Formula & Symmetry & Case & measured & Theory & Remark & Theoretical E$_g$ [eV] \\
\hline
tetragonal Mn$_2$Mo$_3$Pt$_2$Ni$_3$ & P4/mmm & (110)-plane biaxial strain: -1% & - & GGA-PBEsol & - & 0.0 \\
orthorhombic Y$_4$PtAl$_3$ & Pmm2 & - & - & TPSS & - & 0.0 \\
orthorhombic CdMnSSe & Pmm2 & alternating spin-up and spin-down (110) planes & - & r²SCAN & - & 1.4 \\
Ti4MoGeSi2 & Imm2 & +2.4% biaxial strain in the (001) plane, other dimensions held & - & HISS & - & 0.0 \\
trigonal Pb$_3$In$_2$Zn$_2$P$_4$ & P-3m1 & - & - & GGA-PBEsol & - & 0.0 \\
c-BN & - & (111)-plane biaxial strain: -2% & unstrained BN (zincblende, F-43m): band gap = 6.4 eV (300 K, indirect) & PBE0 & - & 6.6 \\
monoclinic MgVI$_4$ & P2/m & - & - & DSH & - & 5.0 \\
Cu2ZrTe3 & P21/m & - & - & rev-vdW-DF2 & - & 0.0 \\
rhombohedral Sc$_3$AlTe$_6$ & R-3 & - & - & LAK & - & 0.6 \\
hexagonal Nb$_3$GaC$_2$ & P6$_3$/mmc & - & - & HSE03 & - & 0.0 \\
monoclinic AuSb$_3$O$_6$ & P2/m & - & - & r²SCAN & doubtful: the gap is so narrow that the bands may be crossed or inverted & 0.1 \\
orthorhombic SrPd$_5$Ge$_2$ & Immm & (001)-plane biaxial strain: +3.6% & - & GGA-PBEsol & - & 0.0 \\
monoclinic Sr$_2$Zn$_2$As$_3$ & C2/m & - & - & GGA-PBEsol & - & 0.0 \\
B-Ta$_2$O$_5$ & - & (001)-plane biaxial strain: +1.5% & unstrained Ta2O5 (phase not stated): band gap = 4.0 eV & GW (G0W0@r2SCAN) & - & 4.6 \\
wurtzite MgTe & - & - & band gap = 3.49 eV (β, wurtzite, direct) & r2SCAN0 & - & 4.4 \\
orthorhombic Ni$_2$CuIn$_5$ & Imm2 & - & - & HSE & - & 0.0 \\
tetragonal CaAu$_2$Se$_4$ & I4$_1$/a & at 1 GPa & - & GGA-PBEsol & - & 0.2 \\
TlSe-type TlInTe$_2$ & - & ε$_{biax}$ = -3% in the (100) plane, all other strains zero & unstrained TlInTe2 (I4/mcm): band gap = 0.86 eV (indirect) & GGA-PBEsol & - & 0.0 \\
orthorhombic In$_3$GaAl$_2$P$_6$ & C222 & - & - & HSE & - & 2.3 \\
C9H8BrNS & P-1, no. 2 & - & - & HSE06+D3(BJ) & - & 2.9 \\
wolframite-type GaTaO4 & P2/c & +2% biaxial strain in the (001) plane & unstrained GaTaO4 (P2/c): band gap = 4.61 eV (powder, diffuse reflectance) & r2SCANh & - & 4.9 \\
tetragonal GeTiO$_3$ & P4mm & at 16 GPa & - & OFR2 & - & 1.5 \\
rhombohedral Ti$_3$Si$_4$C$_7$ & R3m & - & - & BEEF-vdW & - & 0.9 \\
monoclinic TaAg$_5$ & C2/m & - & - & HSE & - & 0.0 \\